First-principles data

According to rev-vdW-DF2, AgBiClN (R3m, no. 160) has a computed smallest direct gap of 1.342 eV.

At the LAK level, Ag (Fm-3m) shows a density of states within about 0.2 eV of the Fermi level of 0.273 states/eV per atom, a mean Fermi velocity of 14.45 10⁵ m/s, a shear modulus (Hill average) of 26.26 GPa, a Young's modulus (Hill average) of 70.83 GPa, an elastic constant C11 of 96.65 GPa and an elastic constant C12 of 68.73 GPa. As measured, it has a shear modulus of 30 GPa (fcc), a Young's modulus of 78 GPa (approximate), a C11 of 123 GPa and a C12 of 89.4 GPa (single crystal).

According to DFT-PBE, the tantalum niobium oxide TaNbO₅ (I4mm, no. 107) (under 2 GPa) has a computed smallest direct gap of 1.358 eV.

According to DFT-PBEsol, paraelectric LiO₃Ta (under 16 GPa) has a volume of 10 Å³/atom. When LiO3Ta (R3c) at ambient pressure is measured, the volume is 10.57 Å³/atom (293 K, diffraction).

According to DFT-PBEsol, Ga4AlN5 (R-3m) (remark: doubtful) has a hole mass (harmonic mean over directions) of 0.695 m_e.

According to DFT-r2SCAN, the yttrium gallium nitride Y₅GaN₆ (P6̄m2, no. 187) has a density of 5.075 g/cm³, a mean distance to the nearest neighbour of 2.255 Å, a lattice constant a of 3.968 Å, a lattice constant c of 14.36 Å and a mean distance from the Y site to its 4 nearest neighbours of 2.310 Å.

According to PET-MAD-S 1.6+D3(BJ) (machine-learned potential), the zirconium platinum selenide ZrPtSe₄ (P2/c, no. 13) has a volume of 24 Å³/atom.

At the DFT-HSE06 level, La4LuSc3O12 (P-1) (+2% uniaxial strain along [001]) shows a computed band gap of 5.9 eV.

According to DFT-PBE, Ge₂HfO₈Zr (I4̄, no. 82) ([110] axis strained by -1.5%, remaining dimensions unchanged) (remark: doubtful) has an electron effective mass of 0.81 m_e.

At the DFT-PBE level, an isolated sheet of BiSb₃Te₆ (isotropic in-plane strain of +1%) shows an electron effective mass of 0.09 m_e.

According to SCAN, the niobium vanadium molybdenum oxide NbV₂MoO₆ (R3, no. 146) (remark: doubtful: it includes the strain energy of another functional's geometry) has a formation energy of -2.5 eV/atom.

According to DFT-PBEsol, hexagonal FeGe (P6/mmm, no. 191) (alternating spin-up and spin-down (0001) planes) (remark: doubtful: it includes the strain energy of another functional's geometry) has an energy relative to the ferromagnetic start of -9.86 meV per Fe atom.